| compound | space group | system | experiment | method | result |
|---|---|---|---|---|---|
| MnAl | Pm-3m | Ni substituting for Mn, 1 in 16 | - | r2SCAN | lattice parameter a 3.020 angstrom; average distance from the dopant site to its 8 nearest neighbors 2.544 angstrom; relative variation of the volume per atom -1.103 % |
| infinite-layer SrCuO2 | P4/mmm | - | a = 3.926, c = 3.432 Å (powder) | r2SCAN | lattice parameter a 3.906 angstrom; lattice constant c 3.446 angstrom |
| YbRh6P4 | P3 | - | a = 6.971, c = 3.673 Å (single crystal, single-crystal X-ray diffraction) | r2SCAN | lattice parameter a 6.983 angstrom; lattice constant c 3.695 angstrom |
| BiSb3Te6 | C2 | Br substituting for Te (site 3 of 6), 1 in 18 | - | PBEsol | lattice parameter a 6.916 angstrom; unit-cell parameter b 23.81 angstrom; lattice constant c 4.137 angstrom; average distance from the dopant site to its 6 nearest neighbors 3.246 angstrom; relative variation of the volume per atom -1.746 % |